Experimentally, HgSe (F-43m) has an ionisation energy of 5.8 eV (photoelectric threshold). Within r²SCAN+rVV10, the (1 0 0) surface plane of tiemannite (HgSe) is found to have an ionisation energy of 5.53 eV.
the ordered CdTe<sub>0.25</sub>S<sub>0.75</sub>(11-20) surface [R3m, no. 160] was studied in r²SCAN+rVV10, where its ionisation energy equals 5.69 eV.
Within r2SCAN, the InVO<sub>4</sub>(0 1 0) surface [P-1, no. 2] is found to have an ionisation energy of 7.50 eV.
the rock-salt PbSe(1 0 0) surface was studied in r2SCAN, where its ionisation energy equals 4.61 eV.
the Sm<sub>2</sub>(CN<sub>2</sub>)<sub>3</sub>(1 0 0) surface [C2/m, no. 12] was studied in r²SCAN+rVV10 (remark: 4f levels left out), where its ionisation energy equals 5.56 eV.
the Ba<sub>3</sub>Bi<sub>2</sub>MgO<sub>9</sub>(11-20) surface [P6<sub>3</sub>/mmc, no. 194] was studied in r²SCAN+rVV10, where its ionisation energy equals 6.21 eV.
the Pb<sub>4</sub>TiO<sub>10</sub>(1 1 2) surface [P-1, no. 2] was studied in r2SCAN, where its ionisation energy equals 7.26 eV.
Within r2SCAN, the ZnInPS(11-20) surface [R3m, no. 160] is found to have an ionisation energy of 5.63 eV.
When CdSe (P63mc) is measured, the ionisation energy is 6.62 eV (photoemission). the wurtzite CdSe(10-10) surface was studied in r²SCAN+rVV10, where its ionisation energy equals 5.97 eV.
the Ba<sub>9</sub>Sc<sub>2</sub>Si<sub>6</sub>O<sub>24</sub>(10-11) surface [R-3, no. 148] was studied in r2SCAN, where its ionisation energy equals 4.77 eV.
the Sn<sub>3</sub>WO<sub>6</sub>(0 0 1) surface [C2/c, no. 15] was studied in r²SCAN+U, where its ionisation energy equals 6.19 eV.
Within r²SCAN+U+rVV10, the AlCrO<sub>3</sub>(0 0 1) surface [P2<sub>1</sub>/m, no. 11] is found to have an ionisation energy of 6.37 eV.
Within r2SCAN, the TlAlSe<sub>2</sub>(1 1 0) surface [I4/mcm, no. 140] is found to have an ionisation energy of 4.98 eV.
Within r2SCAN, the LaSbS<sub>3</sub>(1 0 0) surface [P2<sub>1</sub>/c, no. 14] is found to have an ionisation energy of 5.20 eV.
Within r2SCAN, the YAlTeO<sub>6</sub>(2-1-12) surface [P312, no. 149] is found to have an ionisation energy of 6.78 eV.
Within r2SCAN, the NaNb<sub>3</sub>O<sub>8</sub>(0 0 1) surface [Pmmn, no. 59] is found to have an ionisation energy of 6.95 eV.
The (100) surface of Cu3TaTe4 [P-43m] was studied in r²SCAN+rVV10, where its ionisation energy equals 4.54 eV.
Within r2SCAN, the Cu<sub>2</sub>SiTe<sub>3</sub>(0 1 0) surface [Cc, no. 9] is found to have an ionisation energy of 4.64 eV.
the AgIn<sub>3</sub>As<sub>2</sub>Te<sub>2</sub>(0 0 1) surface [P-4m2, no. 115] was studied in r²SCAN+rVV10, where its ionisation energy equals 5.53 eV.
Within r2SCAN, the m-LaNbO<sub>4</sub>(0 1 0) surface is found to have an ionisation energy of 7.15 eV.
the BaZnOTe(10-10) surface [P6<sub>3</sub>mc, no. 186] was studied in r²SCAN+rVV10, where its ionisation energy equals 4.63 eV.
the Zn<sub>2</sub>VO<sub>4</sub>(0 0 1) surface [Imma, no. 74] was studied in r2SCAN, where its ionisation energy equals 5.30 eV.
The (120) surface of Zn5SeS4 [I-4] was studied in r2SCAN, where its ionisation energy equals 6.23 eV.
Within r²SCAN+D4, the Po<sub>2</sub>TeSe<sub>6</sub>(2 0 -1) surface [C2/m, no. 12] is found to have an ionisation energy of 5.93 eV.
the K<sub>2</sub>Cd<sub>3</sub>GeP<sub>4</sub>(02-21) surface [P-3m1, no. 164] was studied in r2SCAN, where its ionisation energy equals 3.70 eV.
Within r2SCAN, the AgSbS(1 0 0) surface [Pnma, no. 62] is found to have an ionisation energy of 4.85 eV.
the Sb<sub>3</sub>O<sub>4</sub>F(1 1 0) surface [P2/c, no. 13] was studied in r²SCAN+rVV10, where its ionisation energy equals 5.60 eV.
The (010) surface of Ag3AsSe4 [Pmn21] was studied in r²SCAN+rVV10, where its ionisation energy equals 5.32 eV.
Within r2SCAN, the LiTl<sub>3</sub>Mo<sub>2</sub>O<sub>8</sub>(10-10) surface [P6<sub>3</sub>mc, no. 186] is found to have an ionisation energy of 6.14 eV.
Within r2SCAN, the α-ZnMoO<sub>4</sub>(0 1 -1) surface is found to have an ionisation energy of 7.51 eV.
Within r2SCAN, the Ti<sub>3</sub>SnO<sub>8</sub>(1 0 0) surface [Cmmm, no. 65] is found to have an ionisation energy of 7.67 eV.
the BaMg<sub>2</sub>S<sub>3</sub>(0 1 0) surface [Immm, no. 71] was studied in r²SCAN+rVV10, where its ionisation energy equals 4.93 eV.